At the BEEF-vdW level, neutral Ta on the W site (Ta_W) in Ta2WMo2 [Fmm2] (35-atom supercell, referenced to the pure elements) (remark: doubtful: it includes the strain energy of another functional's geometry) shows an E_f of -0.1 eV.

Experimentally, bulk HfO2 (monoclinic, P21/c) has a smallest direct gap of 5.61 eV (powder, 300 K, diffuse reflectance). According to WC, the (110) facet of HfO2 [C2/m] (film thickness 8.9 Å) has a calculated E_g^dir of 4.732 eV.

At the WC level, the (001) facet of NbNi2 [I4/mmm] (film thickness 3.9 Å) shows a D(E) averaged from about 0.2 eV below to about 0.2 eV above E_F of 1.518 states/eV per atom.

At the HSE06 hybrid DFT level, a two-dimensional (2D) nanosheet of W2SnS5Te [Cm] (number of layers: 1) shows a calculated E_g^dir of 0.987 eV.

At the BEEF-vdW level, the (001) facet of Mg5In6Al [Immm] (film thickness 6.8 Å) shows a vacuum work function of 4.1 eV.

At the DFT (PBEsol) level, substitutional Bi on the Sn site (Bi_Sn) in wurtzite-stannite Ag2HgSnS4 (1/4 substitution) (remark: doubtful: the moment doesn't fit the electron count, so bands are partly filled on this k-mesh) shows a cell spin magnetic moment of 0.878 μ_B and a maximum local spin moment of 0.126 μ_B.

At the MS0 level, a neutral Mg vacancy (V_Mg) (site 1 of 2) in ordered Mg0.5Zn0.5O [Pmc21] (32-atom supercell, referenced to the pure elements) (remark: doubtful: it includes the strain energy of another functional's geometry) shows an E_f of 8.1 eV.

At the r2SCAN meta-GGA level, a slab cut parallel to the (001) plane of Ca4LaSe5 (approximately 15 Å thick, {100} in cubic notation, with strontium replacing the outermost calcium) shows a vacuum work function of 2.0 eV.